Calculated properties

* iridium (I4/mmm, tetragonal): HSE average volume per atom 14.5 Å^3/atom; vs measured: Ir (Fm-3m): volume 14.15 Å³/atom (diffraction)
* Al6P2As3Sb (P-4m2): PET-OMAD-S+D3(BJ) (machine-learned potential) average volume per atom 22.3 Å^3/atom
* TiPt2Se4Te2 (P-3m1, trigonal), uniaxially strained by -2% along [11-20]: HSE06+D3(BJ) average volume per atom 21.2 Å^3/atom
* CdWS4 (I41/a, tetragonal): HSE average volume per atom 29.4 Å^3/atom
* Li2Ba2ZrS5 (C2/m, monoclinic), biaxially strained by +0.5% in the (001) plane: r²SCAN average volume per atom 23.6 Å^3/atom
* WSb2 (I4/mcm, tetragonal): GGA-PBEsol average volume per atom 20.6 Å^3/atom
* FrBaF3 (R3c, rhombohedral): r²SCAN average volume per atom 25.4 Å^3/atom
* Cd2HgS3 (Imm2, orthorhombic): DFT-LDA average volume per atom 24.5 Å^3/atom
* HfCoGe2Si2 (R3m, rhombohedral): SCAN+rVV10 average volume per atom 15.7 Å^3/atom
* TaV2Mn (Immm, orthorhombic): HSE average volume per atom 13.6 Å^3/atom
* delafossite PdCoO2 (R-3m): r²SCAN average volume per atom 10.2 Å^3/atom
* SnGe (P-6m2): DFT-LDA average volume per atom 28.1 Å^3/atom
* Ta4Nb4NiPd3 (I4mm, tetragonal): rMS-RPBEl average volume per atom 16.5 Å^3/atom
* Mo3AsP2 (R32, rhombohedral): PET-OMAD-S (machine-learned potential) average volume per atom 14.6 Å^3/atom
* YMn2Ga2C (P4/mmm, tetragonal), uniaxially strained by -2% along [100]: HSE average volume per atom 15.2 Å^3/atom
* Pt4AsP6N (P1, triclinic): HSE average volume per atom 15.0 Å^3/atom
* Ca3Li2Zn2P4 (P-3m1, trigonal): r²SCAN average volume per atom 19.1 Å^3/atom
* SrHg2O3 (Immm, orthorhombic): GGA-PBEsol average volume per atom 15.6 Å^3/atom
* SiGe (R3): Tersoff (force field) average volume per atom 19.6 Å^3/atom
* Sn3NbGa2N2 (P3m1, trigonal): BEEF-vdW average volume per atom 20.1 Å^3/atom
* SrPtO3 (Imma, orthorhombic), biaxially strained by +2% in the (100) plane: HISS average volume per atom 12.4 Å^3/atom
* SrSe2 (C2/m, monoclinic): GGA-PBEsol average volume per atom 27.0 Å^3/atom
* Nb2AsP (Pc, monoclinic): PET-OMat-S+D3(BJ) (machine-learned potential) average volume per atom 16.4 Å^3/atom
* In2BrCl (Pm): rev-vdW-DF2 average volume per atom 30.8 Å^3/atom
* Rb2AsOF5 (I4mm): GGA-PBEsol average volume per atom 17.6 Å^3/atom
* AlYZn4 (P6/mmm, hexagonal): r²SCAN average volume per atom 17.3 Å^3/atom
* HfIrCu (Cmcm), -0.8% biaxial strain in the (010) plane: PET-OMat-S (machine-learned potential) average volume per atom 16.2 Å^3/atom
* GaAl2B2N5 (R3m, rhombohedral): PET-MAD-S 1.6 (machine-learned potential) average volume per atom 8.8 Å^3/atom
* Pd3Rh (Pm-3m, cubic): r²SCAN+D3(BJ)-ATM average volume per atom 14.5 Å^3/atom
* AlGa2N3 (Imm2, orthorhombic): r²SCAN average volume per atom 11.1 Å^3/atom
* Ga5Al3N8 (P3m1, trigonal): r²SCAN+rVV10 average volume per atom 11.0 Å^3/atom
* brownmillerite Sr2In2O5 (Ima2, orthorhombic), uniaxially strained by +0.8% along [100]: r²SCAN+D3(BJ)+SOC average volume per atom 15.5 Å^3/atom; vs measured: unstrained Sr2In2O5 (Ima2): volume 15.46 Å³/atom (diffraction)